Computed values

Within r2SCAN with independent particles and HSE06's gap, Rb₂OTe (P31m, no. 157) is found to have an independent-particle electronic dielectric constant of 3.81, an Abbe value of 9.9, a variation of the optical absorption onset with polarisation of 0.01 eV and an absorption coefficient at 589 nm of 0.00 per μm.

Rb₂SnCl₄ (C2/m, no. 12) was studied in r2SCAN, where its optical dielectric constant equals 3.21.

CuGaSi₂P₄ (Pmn2₁, no. 31) was studied in r2SCAN, where its static dielectric constant ε_0 equals 12.4.

Bi4O7 (Pnma) was studied in HSE06, where its calculated minimum direct energy gap equals 1.62 eV and its calculated E_gap with SO coupling equals 1.55 eV. When Bi4O7 (P-1) is measured, the band gap is 1.89 eV (optical gap quoted from earlier work) and the band gap is 1.82 eV (powder, UV-vis diffuse reflectance).

Within HSE06, PoO2 (Fm-3m) is found to have a volume of 13.3 Å³/atom. In experiments on it, the volume is 15.33 Å³/atom (diffraction).

1T-TaTe₂ (P-3m1, no. 164) was studied in r2SCAN+rVV10, where its net magnetic moment μ equals 0.00 Bohr magnetons per atom.

Within r2SCAN, Ca₂HoTaO₆ (P2₁/c, no. 14) (remark: 4f levels left out) is found to have a calculated energy band gap of 4.61 eV.

Within vdW-DF-cx, BiAsO₄ (I4₁/a, no. 88) is found to have a crystal density of 7.61 g/cc and an energy above the convex hull of competing phases of -150 meV/atom. In the lab, it shows a density of 7.64 g/cm³ (tetrarooseveltite, scheelite type, from X-ray cell).

Within an independent-particle absorption spectrum (r2SCAN+rVV10, shifted to HSE06's gap), Ra2ZrSe4 (I4/mmm) (gap: HSE06, wavelength: 589, thickness: 500) is found to have a calculated absorption onset offset E_onset − E_g of 0.16 eV, an index of refraction n for 589 nm light of 3.32 and a birefringence at a wavelength of 589 nm of 0.149.

SiH (Pnma, no. 62) was studied in r2SCAN+D4, where its minimum splitting between the top two valence bands near the VBM equals 0.00 eV, its smallest principal effective mass of holes equals 0.17 m₀, its splitting between the top two valence bands at the VBM equals 0.01 eV and its mean conduction-band effective mass parallel to the layers equals 0.26 m₀.

Within r2SCAN, Ni₂RhH₃ (I4/mmm, no. 139) is found to have a highest magnetic moment on any atom of 0.23 Bohr magnetons, a magnetization of 0.17 T, an abs(P(E_F)) of 52 % and a FM stabilisation energy against the most favourable competing order of 2 meV per magnetic atom.

ScHSe (P-6m2) was studied in a calculation of masses (PBEsol's bands fitted to HSE06's, with spin-orbit coupling), where its electron Fermi-surface complexity factor calculated with the HSE06 hybrid functional equals 1.4, its HSE06 electron DOS mass equals 1.08 m₀, its m_e* (HSE06, lightest direction) equals 0.69 m₀, its maximum eigenvalue of the electron effective mass tensor at the HSE06 level equals 2.10 m₀, its HSE06 minimum direct CB1–CB2 splitting near the CBM equals 0.02 eV and its assured electron Fermi-surface complexity factor N_v*K* at the HSE06 level equals 1.4.

The (201) surface of Nb6SnSb (Pm-3) was studied in r2SCAN, where its vacuum work function equals 4.10 eV.

Within PET-OMAD, anharmonic (SCPH) (on a structure that the potential relaxed and DFT didn't), Ag₂SrSiTe₄ (I-42m, no. 121) (temperature: 300) is found to have a static frequency of the softest supercell mode at 300 K from SCPH with an MLIP of -21 cm^-1, a static frequency of the softest cell-doubling mode at 300 K (SCPH, machine-learned potential) of -19 cm^-1 and a σ^A(300 K) from SCPH using an ML potential of 0.51.

NaSrPO₄ (Pnma, no. 62) was studied in r2SCAN+rVV10, where its crystal density equals 3.42 g/cc, its energy above the convex hull of competing phases equals 22 meV/atom and its E_coh per atom equals 5.47 eV atom⁻¹.

BaMg₂Si₂ (I4/mmm, no. 139) was studied in r2SCAN, from the optical spectrum, where its intraband plasma energy ħω_p equals 1.98 eV.

Within r2SCAN+rVV10, RbPS₂Cl₂ (C2/c, no. 15) is found to have a calculated energy band gap of 2.60 eV.

Within HSE06, CdSb₂S₄ (C2/m, no. 12) is found to have a calculated minimum direct energy gap of 2.12 eV.

AgPO₃ (P2₁2₁2₁, no. 19) was studied in HSE06, where its calculated energy band gap equals 3.86 eV.

Within r2SCAN, HfTc₂Sb (Fm-3m, no. 225) is found to have a crystal density of 12.30 g/cc, an energy above the convex hull of competing phases of 24 meV/atom and a D(E_F) of 0.58 per eV per atom.

Within r2SCAN, Ba₄GeTe₂ (Cc, no. 9) is found to have a volume of 40.1 Å³/atom.

SmSF (P4/nmm, no. 129) was studied in the free ion's multiplets, where its effective magnetic moment of the free f ion at 300 K equals 1.6 Bohr magnetons.

InSi₂SCl (P3m1, no. 156) (temperature: 300, bands: hse06, carriers: electrons, doping: 19) was studied in r2SCAN's bands fitted to HSE06's (with spin-orbit coupling), where its E_g used (HSE06+SOC) equals 2.21 eV.

LiMnSe2 (I41/amd) was studied in r2SCAN, where its highest magnetic moment on any atom equals 3.95 Bohr magnetons, its magnetization equals 0.61 T, its abs(P(E_F)) equals 100 % and its FM stabilisation energy against the most favourable competing order equals 24 meV per magnetic atom.